Calculations on tetragonal TiTa₂ (space group I4/mmm) with AM05 yield a volume of 17.2 Å³ per atom. With PBEsol, we obtain for rhombohedral Sn₃NO₄F₃ (space group R3) a lowest optical phonon at the zone centre (negative if imaginary) of 46.06 cm⁻¹, a mean electronic relative permittivity of 3.720 and a long-wavelength refractive index (mean over directions) of 1.929. With LAK, we obtain for cubic Ba₂TlTaO₆ (space group Fm-3m) an energy of formation of -2.73 eV per atom. With r2SCAN, we obtain for Ta2VCrCo2 (space group C2/m) a volume of 13.3 Å³ per atom. With vdW-DF3-opt1, we obtain for tetragonal ZrRh₂Cu (space group P4/mmm) a density of states within about 0.2 eV of the Fermi level of 0.844 states/eV per atom and a mean Fermi velocity of 3.063 10⁵ m/s. With r2SCAN, we obtain for rhombohedral Nb₂Mn₃Sn (space group R-3m) a density of states within about 0.2 eV of the Fermi level of 0.727 states/eV per atom, a spin polarisation near the Fermi level of -5.01 % and a largest spin moment on one atom of 2.631 μB. Calculations on tetragonal hafnium germanate (space group I4₁/a) (+1.2% biaxial strain in the (001) plane) with HSE06 yield a theoretical band gap of 6.05 eV. With r²SCAN+rVV10, we obtain for monoclinic CsRbAuSb (space group P2₁/m) a volume of 38.7 Å³ per atom. Calculations on monoclinic Rb₄RuO₄ (space group C2/m) with r²SCAN+rVV10 yield a mean electron mass of 3.84 electron masses. With MACE-MPA-0 (machine-learned potential), we obtain for tetragonal Ti₄IrRh (space group P4/mmm) a volume of 15.3 Å³ per atom. With PBEsol, we obtain for tetragonal lutetium tantalate (space group I4₁/a) (remark: doubtful: two programs disagree under PBEsol) a mean electron mass of 1.95 electron masses. With LDA, we obtain for trigonal RbHgInF₆ (space group P312) a volume of 18.5 Å³ per atom. Calculations on trigonal GaAl₂BN₄ (space group P3m1) with HSE06 (remark: without LO-TO splitting) yield a top optical phonon of 1133 cm⁻¹. With HSE06, we obtain for hexagonal Au₃Cu (space group P6₃/mmc) a volume of 16.3 Å³ per atom. When Au3Cu (Pm-3m) is measured, the volume is 15.58 Å³/atom (diffraction). Calculations on tetragonal Ag₂ZnCl₄ (space group I-42m) with r2SCAN yield a mean electronic relative permittivity of 3.048, a long-wavelength refractive index (mean over directions) of 1.746 and a birefringence (extraordinary less ordinary index) of -0.029. Calculations on tetragonal CoNi₂Ga₃ (space group P4/mmm) (at 2 GPa) with r2SCAN (remark: without LO-TO splitting) yield a top optical phonon of 244 cm⁻¹. With optPBE-vdW, we obtain for Cs3RbSe2 (space group P-4m2) (remark: without LO-TO splitting) a top optical phonon of 103 cm⁻¹. With LDA, we obtain for TiIrZnAl (space group F-43m) a theoretical band gap of 0.27 eV. Calculations on orthorhombic MnAu₅ (space group Cmmm) with r²SCAN+rVV10 yield a volume of 16.9 Å³ per atom. With LDA, we obtain for 4H-silver (space group P6₃/mmc) (-1.2% uniaxial strain along [11-20]) a volume of 16.0 Å³ per atom. Experiment gives unstrained Ag (P63/mmc) a volume of 18.04 Å³/atom (diffraction). With r²SCAN+rVV10, we obtain for rhombohedral Ba₂SrMn₂O₈ (space group R-3m) (+0.75% biaxial strain in the (0001) plane) a volume of 15.0 Å³ per atom. Calculations on trigonal SrMn₂F₆ (space group P-31m) with PBEsol yield a volume of 15.0 Å³ per atom. Calculations on trigonal In₃Ga₂AlP₆ (space group P3m1) with PET-MAD-S 1.6 (machine-learned potential) yield a lowest optical phonon at the zone centre (negative if imaginary) of 39.72 cm⁻¹, a mean lattice thermal conductivity at 300 K of 28.93 W/(m K), a lattice thermal conductivity across the c axis at 300 K of 33.20 W/(m K), a lattice thermal conductivity along the c axis at 300 K of 20.40 W/(m K) and a mean lattice thermal conductivity at 300 K with a single isotope of each element of 29.32 W/(m K). Calculations on orthorhombic Y₂Ni₄Ge₂SbAs (space group Amm2) with MS-B86bl yield a theoretical band gap of 0.00 eV.